{"compound": "boron nitride", "space_group": "Fmm2", "system": "sheared by +1.8% between the [001] and [010] axes", "expt.": "unstrained BN (hexagonal, P63/mmc): highest zone-centre phonon = 1370 cm⁻¹ (Lorentz oscillator parameters from literature infrared data)", "method": "rVV10", "remark": "without LO-TO splitting", "highest optical phonon frequency at Γ [1/cm]": 1323}
{"compound": "ScHfRuPt", "space_group": "F-43m", "method": "DFT (PBEsol)", "remark": "without LO-TO splitting", "highest optical phonon frequency at Γ [1/cm]": 242}
{"compound": "Zr₃In", "space_group": "P6₃/mmc", "method": "hybrid DFT (HSE06)", "remark": "without LO-TO splitting", "highest optical phonon frequency at Γ [1/cm]": 208}
{"compound": "K₂TiRuO₆", "space_group": "Amm2", "method": "MACE-MPA-0 (machine-learned potential)", "remark": "without LO-TO splitting", "highest optical phonon frequency at Γ [1/cm]": 850}
{"compound": "Cu₃VS₃Te", "space_group": "R3m", "method": "DFT (r2SCAN)", "remark": "without LO-TO splitting", "highest optical phonon frequency at Γ [1/cm]": 444}
{"compound": "aluminum tetraoxycarbide", "space_group": "Cmc2₁", "system": "(001) biaxial strain, ε∥ = +1%, ε⊥ = 0", "method": "r2SCAN+D3(BJ)-ATM", "remark": "without LO-TO splitting", "highest optical phonon frequency at Γ [1/cm]": 906}
{"compound": "Mg3RhGa2", "space_group": "Immm", "method": "DFT (PBEsol)", "remark": "without LO-TO splitting", "highest optical phonon frequency at Γ [1/cm]": 300}
{"compound": "MgCdHg₄Te₆", "space_group": "P3m1", "system": "biaxial ε∥ = +1.5%, (0001) plane", "method": "PET-OMat-S (machine-learned potential)", "remark": "without LO-TO splitting", "highest optical phonon frequency at Γ [1/cm]": 242}
{"compound": "manganese aluminum", "space_group": "P4/mmm", "system": "pressurized to 10 GPa", "method": "DFT (PBEsol)", "remark": "without LO-TO splitting", "highest optical phonon frequency at Γ [1/cm]": 382}
{"compound": "Zr₂N", "space_group": "P-3m1", "method": "DFT (r2SCAN)", "remark": "without LO-TO splitting", "highest optical phonon frequency at Γ [1/cm]": 488}
{"compound": "alpha-BaZrP₂O₈", "space_group": "C2/m", "method": "DFT (r2SCAN)", "remark": "without LO-TO splitting", "highest optical phonon frequency at Γ [1/cm]": 1192}
{"compound": "lutetium niobate", "space_group": "Pban", "method": "Hartree-Fock", "remark": "without LO-TO splitting", "highest optical phonon frequency at Γ [1/cm]": 876}